Compound, Space group, System, Theory, Remark, Maximum zone-center phonon frequency (no LO-TO splitting) [cm^-1], observed
scheelite-type calcium molybdate, -, "(110)-plane biaxial strain: +1%, cell clamped out of plane", MACE-MPA-0 (machine-learned potential), without LO-TO splitting, 833, "unstrained CaMoO4 (scheelite, I41/a): highest zone-centre phonon 880 cm⁻¹ (powder, Raman)"
FeAu₂Sb, No. 139, -, SevenNet-l3i5 (machine-learned potential), not the ground state; doubtful: it relaxed to a cell whose proportions differ from the given one's by over 8%; without LO-TO splitting, 150, -
ZrOHI, R-3m, -, MACE-MPA-0+D3(BJ) (machine-learned potential), without LO-TO splitting, 1005, -
RbMg4P2Sb, P4/mmm, -, DFT-PBEsol, without LO-TO splitting, 327, -
MgTiN₂, No. 141, -, DFT-HSE06, without LO-TO splitting, 614, -
Ga4AsSb3, I-42m, -, DFT-r2SCAN, without LO-TO splitting, 242, -
CsKHgF6, P3m1, on the lattice of CsRbHgF6, DFT-PBEsol, without LO-TO splitting, 441, -
SrCdSn, No. 186, -, PET-OMat-S (machine-learned potential), without LO-TO splitting, 140, -
HfTi₂Ga, No. 47, -, PET-MAD-S 1.6 (machine-learned potential), without LO-TO splitting, 236, -
Ba₄MgZn, No. 123, -, DFT-HSE06, without LO-TO splitting, 158, -
NaTlTe2, P-4m2, -, DFT-PBEsol, without LO-TO splitting, 167, -
Cs₂Al₂P₂S, No. 12, under biaxial strain of -1% in the (001) plane, HSE12s+SOC, without LO-TO splitting, 453, -
TlSe-type InGaTe₂, -, "(110)-plane biaxial strain: +2%, cell clamped out of plane", PET-MAD-S 1.6 (machine-learned potential), without LO-TO splitting, 225, -
silver cadmium iodide (Ag₂CdI₄), No. 121, under biaxial strain of +1.2% in the (100) plane, DFT-PBEsol, without LO-TO splitting, 143, -
LiF, Fm-3m, +0.8% biaxial strain in the (110) plane, DFT-PBEsol, without LO-TO splitting, 311, unstrained LiF (Fm-3m): highest zone-centre phonon 305.2 cm⁻¹
Ti₂AgNiAl₂, No. 187, -, DFT-PBEsol, without LO-TO splitting, 348, -